PBE gives Ta2WMo2 (Fmmm) (+3% biaxial strain in the (001) plane) an electronic DOS in a window of about ±0.2 eV centered on the Fermi energy of 0.562 states/eV per atom.
Experiment gives unstrained Fe0.5Ni0.5 (alloy, Fm-3m) an ordered moment of 2.6 μB (for Fe, neutron diffraction and magnetometry). PBE predicts that tetrataenite (NiFe) (uniaxial strain ∥ [001]: +0.75%) has an electronic DOS in a window of about ±0.2 eV centered on the Fermi energy of 0.637 states/eV per atom, a mean Fermi velocity ⟨v_F⟩ of 4.647 10⁵ m/s, a spin polarisation near the Fermi level of -45.50 %, a max. atomic spin moment m_s of 2.661 μB, a strain energy per atom of 0.416 meV per atom and a σ_uniaxial (tensile > 0) of 1.484 GPa.
As measured, Co (cubic close-packed (fcc), nanocrystalline, Fm-3m) has an ordered moment of 1.8 μB (film, 21.6 nm, for Co, 300 K, SQUID magnetometry). PBEsol gives fcc cobalt an electronic DOS in a window of about ±0.2 eV centered on the Fermi energy of 1.139 states/eV per atom, a mean Fermi velocity ⟨v_F⟩ of 3.766 10⁵ m/s, a spin polarisation near the Fermi level of -74.10 % and a max. atomic spin moment m_s of 1.631 μB.
r²SCAN predicts that orthorhombic Ti2TaPd3Si3 (Amm2, #38) ([010]–[100] shear strain: +1.5%) has an electronic DOS in a window of about ±0.2 eV centered on the Fermi energy of 0.440 states/eV per atom, a strain energy per atom of 1.295 meV per atom and a shear stress of 1.861 GPa.
PW91 predicts that rhombohedral Co3NiSi4 (R3, #146) (uniaxial strain ∥ [1-100]: -3%) has an electronic DOS in a window of about ±0.2 eV centered on the Fermi energy of 0.396 states/eV per atom.
WC predicts that tetragonal TaVC2 (P4/mmm, #123) has an electronic DOS in a window of about ±0.2 eV centered on the Fermi energy of 0.498 states/eV per atom and a mean Fermi velocity ⟨v_F⟩ of 5.253 10⁵ m/s.
PBE predicts that cubic Ag2InGe (Fm-3m, #225) has an electronic DOS in a window of about ±0.2 eV centered on the Fermi energy of 0.486 states/eV per atom and a mean Fermi velocity ⟨v_F⟩ of 9.488 10⁵ m/s.
PBE gives tetragonal ScBSe3 (I-4m2, #119) (-1.5% biaxial strain parallel to (001)) an electronic DOS in a window of about ±0.2 eV centered on the Fermi energy of 0.265 states/eV per atom, a strain energy per atom of 7.067 meV per atom and a mean biaxial stress (tension positive) of -3.344 GPa.